First-principles data

Compound, Space group, System, Functional, Remark, Result, experiment
AlCu2Mo, "F-43m, #216", -, DFT (PBEsol), -, single-crystal elastic constant C12 154.1 GPa; single-crystal elastic constant C44 75.81 GPa; largest atomic spin magnetic moment 0.704 Bohr magnetons; direction-averaged ω_p 3.869 eV; direction-averaged ρλ 9.253 10⁻¹⁶ Ω m²; VRH Poisson's ratio 0.393, -
BAlN2, "P-4m2, #115", -, DFT (PBE), doubtful, hole effective mass (harmonic mean over directions) 0.715 m0, -
AlB2N2P, "P3m1, #156", -, DFT (PBEsol), -, B_0 201 GPa, -
Mg2CaAs2, "P-3m1, #164", -, r2SCAN+D3(BJ), -, hole effective mass (harmonic mean over directions) 0.287 m0, -
NaYSe2, R-3m, -1.6% biaxial strain in the (0001) plane, HSE06@PBE, -, calculated band gap E_g 2.6 eV, -
BaCu2S2, I4/mmm, -, DFT (PBEsol), -, isotropic shear modulus μ (Hill approximation) 35.31 GPa; Young's modulus (Voigt–Reuss–Hill average) 91.90 GPa; single-crystal elastic constant C11 146.6 GPa; single-crystal elastic constant C12 31.34 GPa; single-crystal elastic constant C13 53.04 GPa, -
PtSb, "P6_3/mmc, #194", on the lattice of NiSb, MACE-MPA-0 (machine-learned potential), -, isotropic shear modulus μ (Hill approximation) 52.56 GPa; Young's modulus (Voigt–Reuss–Hill average) 148.9 GPa; single-crystal elastic constant C11 335.8 GPa; single-crystal elastic constant C12 296.7 GPa; single-crystal elastic constant C13 214.4 GPa; single-crystal elastic constant C33 570.4 GPa, -
CdZnS2, P-4m2, at 2 GPa, DFT (PBEsol), -, average volume per atom 21 Å3/atom, -
2H-copper scandium oxide, -, -, DFT (PBEsol), -, "single-crystal elastic constant C33 390.3 GPa; single-crystal elastic constant C44 18.80 GPa; VRH Poisson's ratio 0.359; v_L (polycrystal) 6.743 km s⁻¹; speed of sound (shear waves, polycrystal) 3.161 km s⁻¹; elastic Debye temperature θ_D 455.2 K", -
ordered Si0.5Ge0.25Sn0.25, "Pmm2, #25", -, DFT (PBEsol), without LO-TO splitting, highest Γ-point phonon frequency 447 cm^-1, -
tetragonal diplatinum silicide, -, "+1% biaxial strain in the (001) plane, other dimensions held", DFT (LDA), -, electronic DOS in a window of about ±0.2 eV centered on the Fermi energy 0.260 states/eV per atom; average Fermi velocity 10.10 10⁵ m/s; E(ε) − E(0) 5.253 meV atom⁻¹; average in-plane stress (σ_xx + σ_yy)/2 (tensile > 0) 5.456 GPa, -
magnesium oxide (MgO), -, +1.5% shear strain between [110] and [001], PBE+D4, -, calculated min. direct gap 4.239 eV, unstrained MgO (Fm-3m): band gap 7.8 eV
rocksalt sodium fluoride, -, -1% uniaxial strain along [111], DFT (PBEsol), -, lowest optical-branch frequency at the BZ center (negative for an imaginary mode) 243.7 cm^-1, -
TaKS3, "Pm-3m, #221", -, WC, -, electronic DOS in a window of about ±0.2 eV centered on the Fermi energy 0.355 states/eV per atom, -
Si2N, P42/mnm, -, DFT (r2SCAN), -, "electronic DOS in a window of about ±0.2 eV centered on the Fermi energy 0.242 states/eV per atom; direction-averaged ω_p 4.952 eV; ħω_p,ab 4.016 eV; free-carrier plasma energy in the c direction 6.428 eV; direction-averaged ρλ 18.91 10⁻¹⁶ Ω m²; ab-plane ρ × λ 27.82 10⁻¹⁶ Ω m²", -
magnesium germanium nitride (MgGeN2), "R-3m, #166", -, DFT (PBEsol), -, elastic Debye temperature θ_D 818.8 K, -